Formula & Symmetry & Case & Theory & Remark & Result & expt. \\
\hline
HfCu2 & P6/mmm & (11-20) surface, 8.4 Å film & optB88-vdW & - & WF 4.6 eV & - \\
AlGa3NP3 & R3m, #160 & neutral Ga-site vacancy (next to 1 Ga and 3 N), periodic cell with 32 atoms & DFT-r2SCAN & - & electronic density of states near the Fermi level (within about 0.4 eV) 0.117 states/eV per atom & - \\
HfNH & F-43m, #216 & - & PET-OMAD-S+D3(BJ) (machine-learned potential) & - & formation energy per atom -1.3 eV atom⁻¹ & - \\
Al4Fe5W & P4/mmm, #123 & (101) surface, 11.3 Å slab & BEEF-vdW & - & WF 4.4 eV & - \\
Bi4Ti & C2/c, #15 & (001) surface, 6.8 Å slab & DFT-HSE06 & doubtful: it includes the strain energy of another functional's geometry & surface energy per unit area 0.2 J m-2 & - \\
Ga5P4Sb & Cm, #8 & (010) surface, 7.9 Å slab & SevenNet-0 (machine-learned potential) & - & surface energy per unit area 0.6 J m-2 & - \\
KBO2 & R-3c, #167 & Ge incorporated on the B sublattice, site fraction 1/12 & DD-r²SCANH & - & theoretical energy gap between occupied and unoccupied states 5.092 eV; net μ_spin per cell 1 μ_B; largest on-site spin moment 0.298 μ_B & - \\
Sb5Se5S2 & C2/m, #12 & (100) surface, 13.1 Å slab & HSEsol & doubtful: it includes the strain energy of another functional's geometry & surface energy per unit area 0.2 J m-2 & - \\
Cu2SrSi2 & I4/mmm, #139 & (100) surface, 6.2 Å slab & DFT-HSE06 & doubtful & electronic density of states near the Fermi level (within about 0.2 eV) 0.341 states/eV per atom & - \\
Hf4SiN3 & P63/mmc & neutral C interstitial, 48-atom cell & DFT-r2SCAN & - & maximum host-atom displacement 0.073 Å & - \\
Sn2Ga3RhY3 & P-62m, #189 & (10-10) surface, 12.4 Å slab & DFT-HSE06 & - & theoretical bandgap energy 0.0 eV & - \\
AlGaSb2 & C222, #21 & neutral Sb-site vacancy (site 2 of 2), 24-atom supercell, referenced to the pure elements & DFT-r2SCAN & - & formation energy 3.5 eV & - \\
AgTi4C3 & P63/mmc, #194 & Cu incorporated on the Ag sublattice, 25% Cu doping & DFT (LDA) & - & electronic density of states near the Fermi level (within about 0.4 eV) 0.479 states/eV per atom & - \\
Al6GaScN8 & Pm, #6 & neutral Ga-on-Al antisite defect (site 2 of 6), periodic cell with 32 atoms & HISS & - & theoretical largest eigenvalue gap in the neighborhood of the Fermi level 5.686 eV; theoretical energy gap between occupied and unoccupied states 5.686 eV & - \\
Pt2MgCa2 & - & (100)-oriented slab, ~9 Å thick, outermost Ca replaced by Cd & DFT-PBEsol & doubtful & electronic density of states near the Fermi level (within about 0.2 eV) 0.368 states/eV per atom & - \\
In2Si2O7 & C2/m, #12 & Pt incorporated on the In sublattice, site fraction 1/6 & r²SCAN+D3(BJ)-ATM & - & energy of substitution 5.3 eV & - \\
AlInScN3 & C2/c, #15 & - & DFT (LDA) & doubtful: it includes the strain energy of another functional's geometry & formation energy per atom -1.4 eV atom⁻¹ & - \\
Mg4Ra4Sb3PH4 & P3m1, #156 & - & PET-MAD-S 1.6 (machine-learned potential) & - & bulk modulus K 36 GPa & - \\
ErNa3Cl6 & P21/c, #14 & (010) surface, 3.6 Å slab & HISS & - & valence band maximum below the vacuum level 8.0 eV & - \\
TiAgZn6 & P4/mmm & Au substituting for Zn (next to 2 Ag, 2 Ti and 8 Zn), 1 in 24 & r²SCAN+SOC & - & electronic density of states near the Fermi level (within about 0.4 eV) 0.348 states/eV per atom & - \\
delafossite GaCuO2 & - & - & RS-DDH & - & theoretical largest eigenvalue gap in the neighborhood of the Fermi level 2.480 eV; theoretical energy gap between occupied and unoccupied states 2.480 eV & band gap = 2.55 eV (powder, optical absorption) \\
SnPtSc & - & (110)-oriented slab, ~9 Å thick, outermost Pt replaced by Pd & rMS-RPBEl & - & WF 3.6 eV & - \\
PbSn11Si2O16 & Pmm2, #25 & - & DFT-HSE06 & - & lattice constant a 7.359 Å; b lattice parameter 7.418 Å; c lattice constant 10.30 Å & - \\
Fe5Si & P4/mmm & - & DFT-r2SCAN & - & electronic density of states near the Fermi level (within about 0.4 eV) 0.725 states/eV per atom; spin polarization near EF -44.82 %; largest on-site spin moment 2.639 μ_B & - \\
AuPdV & I4mm, #107 & (110) surface, 3.9 Å slab & DFT (LDA) & doubtful: it includes the strain energy of another functional's geometry & surface energy per unit area 2.3 J m-2 & - \\
Cr3W2V & P4/mmm, #123 & (101) surface, 11.2 Å slab & HISS & - & theoretical bandgap energy 0.0 eV & - \\
Pb3GeTe12 & I4/mmm, #139 & - & DFT-PBEsol & - & formation energy per atom -0.1 eV atom⁻¹ & - \\
AlNb4SiC2 & P-6m2, #187 & (11-20) surface, 7.8 Å slab & HISS & - & WF 3.8 eV & - \\
FeCo5 & Cmmm & - & DFT-PBEsol & - & electronic density of states near the Fermi level (within about 0.2 eV) 0.998 states/eV per atom; spin polarization near EF -63.81 %; largest on-site spin moment 2.591 μ_B & - \\
TiNaCs2Cl6 & Fm-3m, #225 & - & DFT-r2SCAN & doubtful: the run may have ended in a false, metastable or unconverged electronic or spin state & formation energy per atom -2.2 eV atom⁻¹ & - \\
Pt2Bi2O7 & Fd-3m, #227 & As incorporated on the Bi sublattice, site fraction 1/8 & WC & doubtful: it includes the strain energy of another functional's geometry & energy of substitution 1.6 eV & - \\
VSCl & C2/m, #12 & 2D form, thickness 1 layer & HSE06+D3(BJ) & doubtful: this k-mesh is coarse for a metal & EA 5.0 eV & - \\